## ZrSe2 (Pnma)
DFT (PBEsol) results
mean atomic volume: 20.1 A^3/atom

## La2Ag2SiGa (P3m1)
DFT (PBEsol) results
resistivity–mean free path product in the basal plane: 18.91 10⁻¹⁶ Ω m²
bulk resistivity × MFP, c direction: 21.32 10⁻¹⁶ Ω m²
Voigt-Reuss-Hill Poisson ratio ν_VRH: 0.330
longitudinal sound velocity v_l (polycrystalline): 3.980 km/s
v_t (polycrystal): 2.006 km/s
Θ_D (elastic): 234.9 K

## CsIrS2 (R-3m)
DFT (PBEsol) results
mean atomic volume: 21.6 A^3/atom

## rutile SnO2 (P42/mnm), +1.6% [110] uniaxial strain
r2SCAN meta-GGA results
mean atomic volume: 12.2 A^3/atom
experimental value: unstrained SnO2 (P42/mnm): volume = 11.91 Å³/atom (diffraction)

## Sc4O4I3Br (Cm)
MACE-MPA-0+D3(BJ) (machine-learned potential) results
remark: doubtful: the cell and its end members may not have kept one structure
mixing energy relative to ScOI and ScOBr in the C2/m structure: -7.702 meV per atom

## ZrTiZn (I4mm), lattice fixed to that of ZrTiAg
DFT (PBEsol) results
remark: without LO-TO splitting
highest Γ-point phonon frequency: 217 1/cm

## In5Sb3Se3 (Pmm2)
r2SCAN meta-GGA results
mean atomic volume: 34.3 A^3/atom

## Mg2Zn4Se5Te (P3)
DFT (PBEsol) results
bulk modulus: 55 GPa

## SiC (P42/mnm)
RPA@r2SCAN results
energy relative to the P63mc phase: 95.85 meV per atom

## ordered AlTe0.5S0.5 (R3m), lattice fixed to that of Ga2TeS
r2SCAN meta-GGA results
lowest ω_opt(Γ) (< 0 if imaginary): 94.98 1/cm

## ordered Mg0.5Zn0.5Te (Pmc21), (100) plane strained biaxially by +2.4%, remaining dimensions unchanged
DFT (PBEsol) results
total (electronic + ionic) dielectric constant: 10.1

## ScW (P4/nmm), on the lattice of TiW
DFT (PBEsol) results
electron-phonon resistivity at 300 K: 14.1 uOhm cm

## AlVO4 (F-43m)
DFT-LDA results
calculated min. direct gap: 3.685 eV

## AgCu (Pm-3m)
PET-OMat-S (machine-learned potential) results
mean atomic volume: 14.8 A^3/atom

## SrLaSi4 (I-4m2)
rMS-RPBEl results
mean atomic volume: 22.5 A^3/atom

## Cs2AgAs (Cmcm)
r2SCAN+SOC results
mean atomic volume: 37.0 A^3/atom

## Ba2CdBiAs (Cmc21)
DFT-LDA results
mixing energy relative to Ba2CdBi2 and Ba2CdAs2 in the Cmc21 structure: -4.768 meV per atom

## V7Cr (I4/mmm), +3% biaxial strain parallel to (001)
r2SCAN-L results
mean atomic volume: 13.4 A^3/atom

## CrB-type YSi (Cmcm), +3% biaxial strain in the (100) plane
vdW-DF3-opt2 results
lowest ω_opt(Γ) (< 0 if imaginary): 142.2 1/cm

## ZrTi2S3Se3 (P3m1)
rVV10 results
remark: without LO-TO splitting
highest Γ-point phonon frequency: 325 1/cm

## chalcopyrite MgSiP2
PET-MAD-S 1.6+D3(BJ) (machine-learned potential) results
mean atomic volume: 20.6 A^3/atom
experimental value: volume = 20.65 Å³/atom (diffraction)

## Ta4CuNi2 (Cmmm)
r2SCAN meta-GGA results
electronic DOS in a window of about ±0.2 eV centered on the Fermi energy: 0.903 states/eV per atom

## CoI3 (R-3)
r2SCAN+rVV10 results
remark: without LO-TO splitting
highest Γ-point phonon frequency: 249 1/cm

## Rb2ZnI3Cl (Immm)
r2SCAN meta-GGA results
calculated energy gap: 2.02 eV